{"formula": "Cd1 Ga4 O8 Zn1", "sg": "F-43m, no. 216", "xc": "MACE-MPA-0 (machine-learned potential)", "lowest optical-branch frequency at the BZ center (negative for an imaginary mode) [cm⁻¹]": 119.6}
{"formula": "Cd1 Hg1 Se1 Te1", "sg": "P3m1, no. 156", "case": "sheared by +2.25% between the [0001] and [11-20] axes", "xc": "PET-OMat-S (machine-learned potential)", "strain energy Es [meV atom⁻¹]": 0.589, "tangential stress [GPa]": 0.252}
{"formula": "As1 B1 In1 Sb1", "sg": "P3m1, no. 156", "xc": "GGA-PBEsol", "remark": "without LO-TO splitting", "highest optical phonon frequency at Γ [cm⁻¹]": 700}
{"formula": "Ca5As3H", "sg": "P63/mcm", "case": "-2% biaxial strain in the (0001) plane", "xc": "GLLB-SC", "electron band mass [m_0]": 0.87}
{"formula": "Al6 Ti1 W1", "sg": "Cmmm, no. 65", "xc": "PET-MAD-S 1.6 (machine-learned potential)", "remark": "without LO-TO splitting", "highest optical phonon frequency at Γ [cm⁻¹]": 403}
{"formula": "wurtzite BeTe", "sg": "P63mc", "case": "-2.25% biaxial strain in the (0001) plane", "xc": "PET-OMat-S (machine-learned potential)", "strain energy Es [meV atom⁻¹]": 10.48, "mean biaxial stress (tension positive) [GPa]": -3.436}
{"formula": "R8 Si", "sg": "R-3, no. 148", "xc": "GFN1-xTB (tight binding)", "bulk modulus B [GPa]": 72, "experimental value": "bulk modulus 108 GPa (Si-XII (r8), pressure derivative fixed at 5, compression)"}
{"formula": "wurtzite InN", "xc": "GGA-PBEsol", "V/N [Å³/atom]": 15.5, "experimental value": "volume 15.39 Å³/atom (diffraction)"}
{"formula": "Pb2CuTeO6", "sg": "I4/m", "case": "-1% biaxial strain in the (001) plane", "xc": "r2SCAN+rVV10", "magnetic moment per atom [μ_B/atom]": 0.10}
{"formula": "cubic BaSnO3", "sg": "Pm-3m", "case": "started as Pmmm", "xc": "GGA-PBEsol", "V/N [Å³/atom]": 14.1, "experimental value": "volume 13.87 Å³/atom (diffraction)"}
{"formula": "β-TaNO", "case": "under uniaxial strain of -3.6% in the [001] direction, other dimensions fixed", "xc": "CHGNet 0.3.0 (machine-learned potential)", "lowest optical-branch frequency at the BZ center (negative for an imaginary mode) [cm⁻¹]": 96.62}
{"formula": "Hf2 O6 Rb1 Sc1", "sg": "Amm2, no. 38", "xc": "PET-OMat-S (machine-learned potential)", "V/N [Å³/atom]": 14.2}
{"formula": "beta-Zn2V2O7", "case": "under an applied pressure of 12 GPa", "xc": "GGA-PBE", "longest O bond length in the first coordination shell [Å]": 1.742, "volume strain εV [%]": -12.41}
{"formula": "low quartz (SiO2)", "xc": "WC", "calculated energy band gap [eV]": 5.71, "experimental value": "band gap 9.0 eV (quartz, approximate)"}
{"formula": "Ce2 O3 Y1", "sg": "P-3m1, no. 164", "xc": "GGA-PBE", "V/N [Å³/atom]": 15.0}
{"formula": "Nb1 O4 Sc1", "sg": "Cmmm, no. 65", "case": "(010) biaxial strain, ε = +2.4%", "xc": "GGA-PBEsol", "mh* (harmonic average over directions) [m_0]": 2.143}
{"formula": "Cs2Se", "sg": "P63/mmc", "xc": "PET-MAD-S 1.6 (machine-learned potential)", "formation energy per atom [eV per atom]": -1.27}
{"formula": "As1 Cd1 F1 Zn1", "sg": "P-6m2, no. 187", "case": "under an applied pressure of 6 GPa", "xc": "r²SCAN", "calculated energy band gap [eV]": 0.00}
{"formula": "ordered In0.125Ga0.875Se", "sg": "P3m1, no. 156", "xc": "DFT-LDA", "remark": "doubtful: it includes the strain energy of another functional's geometry", "formation energy per atom [eV per atom]": -0.55}
{"formula": "Al1 N7 Y6", "sg": "C2/m, no. 12", "xc": "DFT-LDA", "remark": "doubtful: it includes the strain energy of another functional's geometry", "formation energy per atom [eV per atom]": -2.13}
{"formula": "ordered AlP0.8As0.2", "sg": "I-4, no. 82", "case": "uniaxial strain ∥ [001]: +1.2%", "xc": "HSE06@PBE", "calculated energy band gap [eV]": 2.21}
{"formula": "Mo2 S1 Se2 Te1", "sg": "Pm, no. 6", "case": "uniaxial strain ∥ [010]: -3%", "xc": "rev-vdW-DF2", "calculated energy band gap [eV]": 0.65}
{"formula": "beta-CuCl", "case": "(0001) biaxial strain, ε = +1.5%", "xc": "GFN1-xTB (tight binding)", "remark": "without LO-TO splitting", "highest optical phonon frequency at Γ [cm⁻¹]": 251, "experimental value": "unstrained CuCl (F-43m): highest zone-centre phonon 166 cm⁻¹ (4.2 K, inelastic neutron scattering)"}
{"formula": "In3 N6 Sc1 Y2", "sg": "C2, no. 5", "xc": "HSEsol", "calculated energy band gap [eV]": 2.29}